Task: estimate the PBEsol result for a neutral antimony vacancy in ordered Ga0.5Al0.5As0.5Sb0.5 in R3m, no. 160 (28 atoms/cell).
Answer: mean outward shift of the defect site's first shell of neighbours -0.352 Å and largest shift of a host atom 0.664 Å

Task: estimate the HSE06@PBE result for a niobium dopant on a hafnium site in Zr2HfSiO8 in Cmmm, no. 65 (on 1 of 4 sublattice sites).
Answer: calculated widest gap near the Fermi level 2.199 eV, calculated gap between filled and empty levels 2.044 eV, net spin moment of the cell 1 μB and largest spin moment on one atom 0.660 μB

Experiment gives CrBr3 (R-3) a saturation moment per atom of 0.75 μB (extrapolated to 0 K).
Task: estimate the LDA result for CrBr3 in R-3.
Answer: magnetic moment 0.8 μB/atom

In experiments on ZnCO3 (R-3c), the volume is 9.39 Å³/atom (diffraction).
Task: estimate the r²SCAN result for calcite-type ZnCO3.
Answer: volume 9 Å³/atom